Simulation summary

Experiment gives VF5 (Pnma) a volume of 14.16 Å³/atom (diffraction). According to HSE06+D3, the vanadium fluoride VF5 in P4/n, No. 85 has an atomic volume of 14.8 Å³ per atom. According to MACE-MPA-0 (machine-learned potential), the gadolinium copper oxide GdCu2O4 in I41/a, No. 88 has an atomic volume of 11.5 Å³ per atom. According to DFT-PBEsol, the sodium cadmium fluoride NaCdF3 in Pm-3m, No. 221 has an atomic volume of 16.7 Å³ per atom. At the hybrid DFT (HSE06) level, W2Ru5Al in Amm2 shows an atomic volume of 13.9 Å³ per atom. At the MACE-MPA-0 (machine-learned potential) level, intermetallic Pt2PdNi3 in P2/m, No. 10 shows an atomic volume of 13.3 Å³ per atom. According to rVV10, SSe7V4 in P3m1, No. 156 (spins ferromagnetic) has an atomic volume of 20.5 Å³ per atom. According to DFT-PBEsol, As2Ga2In5Sb5 in R3m, No. 160 has an atomic volume of 31.1 Å³ per atom. According to MACE-MPA-0 (machine-learned potential), the barium palladium nickel antimonide Ba2PdNiSb2 in P-6m2, No. 187 (+1.2% biaxial strain in the (0001) plane) has an atomic volume of 29.7 Å³ per atom.